DFT results

When the (11-20) surface of LiInSe2 [R-3m] (11.7 Å film) is calculated with HSE, the E_vac − E_VBM is 5.96 eV.

We ran HSE on the (100) surface plane of tetragonal NiAlNO [#129] (5.3 Å film) and found that its magnetic moment per atom is 0.17 μB per atom.

We ran HSE on the (100) surface plane of orthorhombic PtAl₃ [#62] (10.2 Å film) and found that its vacuum work function is 4.35 eV.

When the (010) surface plane of wurtzite-stannite Ag₂ZnGeS₄ (13.9 Å film) is calculated with r²SCAN, the specific surface energy is 0.25 J/m2.

We ran revM11 on triclinic Se₃S₅ [#1] and found that its theoretical bandgap energy is 6.60 eV.

We ran GGA-PBEsol on orthorhombic La₅Ru₂Au [#69] and found that its density of states N(E) averaged over approximately EF ± 0.4 eV is 0.917 states/eV per atom.

Experimentally, GdWO4Cl (C2/m) has a = 10.322 Å (single crystal, single-crystal X-ray diffraction, on the paper's own axes). We ran GGA-PBEsol on monoclinic GdWO₄Cl [#12] and found that its length of lattice vector a is 10.30 Å, its length of lattice vector b is 7.337 Å and its unit cell dimension c is 6.869 Å.

We ran r²SCAN on P substituting for O (next to 4 Zn) in MgZn7O8 [I-42m] (1 in 16) and found that its length of lattice vector a is 4.584 Å, its unit cell dimension c is 18.61 Å, its doped-site bond distance d_avg, averaged over the 4 nearest neighbours is 2.237 Å and its relative change in mean atomic volume is 3.563 %.

When Ti3CuZn2 [P4/mmm] is calculated with GGA-PBEsol (remark: doubtful: the cell is unstable against strain in DFT), the elastic stiffness coefficient c11 is 117.9 GPa, the elastic stiffness coefficient c12 is 136.2 GPa, the elastic stiffness coefficient c13 is 120.5 GPa, the elastic stiffness coefficient c33 is 165.9 GPa and the elastic stiffness coefficient c44 is 99.21 GPa.

When Li substituting for Ag in La5Ag2Sb [I4/mcm] (1 in 8) is calculated with PET-MAD-S 1.6 (machine-learned potential), the substitutional energy is 0.62 eV.

When Ga_In in monoclinic InBiO₄ [#13] (1 in 4) is calculated with MS2 (remark: doubtful: it includes the strain energy of another functional's geometry), the substitutional energy is -0.16 eV.

We ran r²SCAN on hexagonal Pd₃Cd [#194] and found that its bulk modulus B0 is 151 GPa.

We ran HSE12 on the (001) surface plane of scheelite YNbO₄ (5.4 Å film) and found that its electron affinity χ is 2.25 eV.

When Heᵢ× in monoclinic Si [#11] (36-atom cell, from the pure elements) is calculated with optPBE-vdW (remark: doubtful: it includes the strain energy of another functional's geometry), the E_form is 0.23 eV.

We ran SOGGA on V_Cu× in rhombohedral Mo₃Ir₂Cu₃ [#155] (32-atom cell, from the pure elements) (remark: doubtful: it includes the strain energy of another functional's geometry) and found that its E_form is 1.28 eV.

We ran r²SCAN on Mg_Al (site 4 of 5) in monoclinic ordered In₀.₃₇₅Al₀.₆₂₅N [#8] (1 in 10) and found that its length of lattice vector a is 12.03 Å, its length of lattice vector b is 3.256 Å, its unit cell dimension c is 11.46 Å, its doped-site bond distance d_avg, averaged over the 4 nearest neighbours is 2.085 Å and its relative change in mean atomic volume is 1.404 %.